DFT results

- HfO6SiZr (P2, monoclinic): DFT (PBEsol) V/N 20.7 Å³/atom
- Cu3Ti-type Cu3Sn, +1.5% biaxial strain in the (001) plane: DFT (LDA) V/N 13.5 Å³/atom; vs measured: unstrained Cu3Sn (Pmmn): volume 14.05 Å³/atom (diffraction)
- ordered Ge0.5625Si0.4375 (Pm, monoclinic), +2.4% biaxial strain in the (100) plane: GFN1-xTB (tight binding) V/N 23.9 Å³/atom
- HfO6Sr2Ti (P4/mmm, tetragonal), at 6 GPa: revPBE V/N 13.0 Å³/atom
- AlCoNi (P3m1, trigonal): DFT (PBE) V/N 11.8 Å³/atom
- β-bismuth monoiodide, +3.6% biaxial strain in the (100) plane: r2SCAN+D3(BJ) V/N 42.5 Å³/atom; vs measured: unstrained BiI (C2/m): volume 39.78 Å³/atom (diffraction)
- AgHfMgTl (F-43m, cubic): DFT (PBE) V/N 21.0 Å³/atom
- C6MoTa2W3 (Cm, monoclinic): DFT (r2SCAN) V/N 10.7 Å³/atom
- NaMgSb (P4/nmm), -1.2% biaxial strain in the (001) plane: PBE+D4 (remark: doubtful: the cell isn't fully relaxed) V/N 26.9 Å³/atom; vs measured: unstrained NaMgSb (P4/nmm): volume 27.57 Å³/atom (diffraction)
- calcium titanate (R3m, rhombohedral): DFT (r2SCAN) V/N 11.6 Å³/atom; vs measured: CaTiO3 (Pnma): volume 11.18 Å³/atom (diffraction)
- Li2NbO6Ta (P4/m, tetragonal), at 6 GPa: DFT (PBE) V/N 11.1 Å³/atom
- Hf2KLaO6 (P4/mmm, tetragonal): SevenNet-0 (machine-learned potential) V/N 14.0 Å³/atom
- LaCrGe3 (P63/mmc), spins ferromagnetic: DFT (PBE) V/N 19.3 Å³/atom; vs measured: LaCrGe3 (P63/mmc): volume 19.20 Å³/atom (295 K, diffraction)
- zinc selenide (P63/mmc, hexagonal): PBE+D3(BJ) V/N 18.6 Å³/atom; vs measured: ZnSe (F-43m): volume 22.55 Å³/atom (diffraction)
- NbSSe (R3m, rhombohedral), +1.6% biaxial strain in the (0001) plane: PBE+D3(BJ) V/N 20.2 Å³/atom
- InGaTe2 (I222), -1% biaxial strain in the (010) plane: DFT (PBE) V/N 30.8 Å³/atom
- Au3Li (Pm-3m, cubic): DFT (PBEsol) (remark: doubtful) V/N 15.8 Å³/atom; vs measured: volume 15.68 Å³/atom (diffraction)
- AlCd3InO6 (R3m, rhombohedral): SevenNet-l3i5 (machine-learned potential) V/N 14.6 Å³/atom
- α-arsenic, +2.4% uniaxial strain along [1-100]: r2SCAN+rVV10 V/N 21.9 Å³/atom; vs measured: unstrained As (R-3m): volume 21.33 Å³/atom (78 K, diffraction)
- willemite-II silicon nitride, at 16 GPa: SevenNet-0 (machine-learned potential) V/N 9.2 Å³/atom; vs measured: Si3N4 (P63/m) at ambient pressure: volume 10.39 Å³/atom (150 K, diffraction)
- NbSe8W3 (Imm2, orthorhombic), -3% uniaxial strain along [001]: GFN1-xTB (tight binding) V/N 18.1 Å³/atom
- chalcopyrite copper gallium telluride, -0.8% biaxial strain in the (001) plane: PW91 V/N 28.4 Å³/atom
- B2CoNi4Si (I4/mcm, tetragonal): DFT (PBE) V/N 9.5 Å³/atom
- In4N3P (P-43m, cubic): DFT (PBEsol) V/N 17.6 Å³/atom
- Mg3Cd (Pm-3m): CHGNet 0.3.0 (machine-learned potential) V/N 22.0 Å³/atom
- SiO2 (Ima2), -0.8% biaxial strain in the (001) plane: non-SCC DFTB (tight binding) V/N 16.5 Å³/atom; vs measured: unstrained SiO2 (P3121): volume 12.56 Å³/atom (diffraction)
- Sr2ZrSnO6 (I4/m), -1.6% uniaxial strain along [001]: DFT (LDA) V/N 13.1 Å³/atom
- TaVW2 (Pmmm): DFT (PBEsol) V/N 15.4 Å³/atom
- ClNPd2 (P-4m2, tetragonal): PET-OMat-S (machine-learned potential) V/N 15.8 Å³/atom
- ordered ZnS0.5Se0.5 (P3m1, trigonal), +1% biaxial strain in the (11-20) plane: PET-OMat-S (machine-learned potential) V/N 22.2 Å³/atom
- Fe7Hg4In12Pr2 (Cmmm, orthorhombic): DFT (PBE) V/N 21.9 Å³/atom
- ordered Ga0.25Al0.75N (P-43m, cubic), -1% biaxial strain in the (001) plane: MACE-MPA-0 (machine-learned potential) V/N 10.8 Å³/atom